First-principles data

Calculations on the BeZn₂Se₂Te (112̄0) surface (P3m1) (8.0 Å thick) with HSE06 hybrid DFT yield an ionization potential of 6.2 eV.

With DFT (PBEsol), we obtain for the SrIrBN (100) surface (P4/nmm) (16.9 Å thick) a specific surface energy of 1.7 J/m2.

Calculations on Ta6Ru7 (R-3m) with WC yield a calculated bandgap of 0.0 eV.

With HSE06 hybrid DFT, we obtain for AgAlSiS₄ (I4̄) a calculated largest eigenvalue gap in the neighborhood of the Fermi level of 4.089 eV and a calculated gap between the highest occupied and lowest unoccupied levels of 4.089 eV.

Calculations on ordered NbVS₂.₅Te₁.₅ (Pm) with r2SCAN meta-GGA yield a net spin moment of 0.3 μ_B/atom.

With SG4, we obtain for the (11-20) surface of Ru (R-3m) (4.0 Å film) (remark: doubtful: it includes the strain energy of another functional's geometry) a specific surface energy of 3.6 J/m2.

With r2SCAN+D3(BJ)+SOC, we obtain for Cs₅HBr₄ (I4/mmm) a me* of 0.53 m_0.

Calculations on FeIrMnAl (F-43m) with r2SCAN meta-GGA yield a mean atomic volume of 13 Å³/atom.

With r2SCAN meta-GGA, we obtain for In₆GaSb₇ (P1) a unit cell dimension a of 4.596 Å, a unit-cell parameter b of 10.27 Å and a cell length c of 11.25 Å.

With DFT (PBEsol), we obtain for WV2IrO8 (Imm2) a density of states within about 0.4 eV of the Fermi energy of 0.356 states/eV per atom, a DOS spin polarization near EF of 55.03 %, a G_Hill of 98.85 GPa, an aggregate Young's modulus Y (VRH) of 260.5 GPa, a largest atomic spin magnetic moment of 0.943 Bohr magnetons and a polycrystalline Poisson's ratio ν (Hill average) of 0.318.

With r2SCAN meta-GGA, we obtain for the SrO₃ (100) surface (Aea2) (14.7 Å thick) an ionization potential of 4.3 eV.

Calculations on substitutional Mg on the Ca site in CaRhGe₃ (I4mm) (site fraction 1/5) with HSE06 hybrid DFT yield a density of states within about 0.4 eV of the Fermi energy of 0.317 states/eV per atom.

With PET-OMat-S (machine-learned potential), we obtain for EuAu2Ge2 (I4/mmm) an E_f of -0.5 eV per atom.

Calculations on the Au₃Ga₂Al (001) surface (Pmmn) (15.7 Å thick) with r2SCAN+SOC yield a density of states within about 0.2 eV of the Fermi energy of 0.279 states/eV per atom.

With HISS, we obtain for Mg₅Sc₄ (I4/mmm) (remark: doubtful: the average over energy may be far from the value at the Fermi level itself, and can even change the other way) a density of states within about 0.4 eV of the Fermi energy of 0.666 states/eV per atom.

With DFT (PBEsol), we obtain for the Au₃Ag₂In₂ (001) surface (P1̄) (6.6 Å thick) a specific surface energy of 0.9 J/m2.

With r2SCAN+rVV10, we obtain for Hf₃Rh₂In₃ (P6̄2m) a density of states within about 0.4 eV of the Fermi energy of 0.415 states/eV per atom.

With HSE06 hybrid DFT, we obtain for the Ti₅CrN₆ (010) surface (C2/m) (13.3 Å thick) (remark: not the ground state) a calculated bandgap of 0.0 eV.

Calculations on a neutral Pd vacancy (site 1 of 5) in CrPd₁₄Ga (P4/mmm) (simulation box of 32 atoms) with HSE06 hybrid DFT yield a density of states within about 0.4 eV of the Fermi energy of 0.573 states/eV per atom, a DOS spin polarization near EF of 44.42 % and a largest atomic spin magnetic moment of 3.679 Bohr magnetons.

With DD-PBE0, we obtain for substitutional Cr on the Ag site (site 1 of 2) in silver orthothiophosphate (Pmn2₁) (site fraction 1/12) a calculated largest eigenvalue gap in the neighborhood of the Fermi level of 1.417 eV, a calculated gap between the highest occupied and lowest unoccupied levels of 1.417 eV, a total spin moment per cell of 5 Bohr magnetons and a largest atomic spin magnetic moment of 4.025 Bohr magnetons. Experiment gives undoped Ag3PS4 (Pmn21) an optical gap of 2.43 eV (at room temperature, by diffuse reflectance).

With DFT (PBEsol), we obtain for AgCu₂AuSn₂ (C2/c) a unit cell dimension a of 5.795 Å, a unit-cell parameter b of 12.69 Å and a cell length c of 5.794 Å.

With r2SCAN+rVV10, we obtain for a neutral La vacancy in monoclinic lanthanum(III) phosphate (simulation box of 24 atoms) a total spin moment per cell of 3 Bohr magnetons and a largest atomic spin magnetic moment of 0.420 Bohr magnetons.

With vdW-DF-cx, we obtain for a neutral Pt-on-Sn antisite defect in Pt₄GaSn (P4/mmm) (simulation box of 24 atoms) a density of states within about 0.4 eV of the Fermi energy of 0.514 states/eV per atom.

Calculations on a (001) surface slab of Pd₂Ni (roughly 12 Å in thickness, a {110} face of the cubic parent, outermost palladium substituted with rhodium) with r2SCAN meta-GGA yield a density of states within about 0.2 eV of the Fermi energy of 0.919 states/eV per atom, a DOS spin polarization near EF of -67.16 % and a largest atomic spin magnetic moment of 1.301 Bohr magnetons.

Calculations on the WTiO₄ (110) surface (I4₁md) (9.5 Å thick) with r2SCAN meta-GGA yield a mean NN distance of 1.889 Å, an extent of the slab's atomic coordinates along the surface normal of 9.408 Å and a shortest interatomic contact of 1.821 Å.

Calculations on the (10-10) surface of ScGaAl2O6 (P-3m1) (8.2 Å film) with r2SCAN meta-GGA yield an ionization potential of 6.4 eV.

Calculations on Bi substituting for Te (site 4 of 4) in Cd5HgS2Te4 (P3m1) (1 in 12) with r2SCAN meta-GGA yield an energy of substitution of 1.8 eV.

Calculations on the Ca₃Cu₂Al₇ (100) surface (C2/m) (4.5 Å thick) with HSE06 hybrid DFT yield a density of states within about 0.2 eV of the Fermi energy of 0.468 states/eV per atom.

Calculations on substitutional Bi on the Sn site in Sc₅Sn₃ (P6₃/mcm) (site fraction 1/12) with r2SCAN meta-GGA yield a density of states within about 0.4 eV of the Fermi energy of 0.689 states/eV per atom.

Calculations on H substituting for O (site 4 of 5) in La2SiO5 (P21/c) (1 in 40) with AM05 yield a total spin moment per cell of 1 Bohr magnetons and a largest atomic spin magnetic moment of 0.155 Bohr magnetons.

With DFT (PBEsol), we obtain for the (001) surface of Au5Cu2 (C2/c) (7.3 Å film) (remark: doubtful: the cells may differ in a second way, such as a distortion that only some of them made, so their differences needn't come from the stated change) a specific surface energy of 1.2 J/m2.

Calculations on substitutional P on the S site (next to 1 Mo and 2 Nb) in a sheet of NbMoS₂Se₂ (site fraction 1/12) with DFT (PBEsol) yield an energy of substitution of 1.9 eV.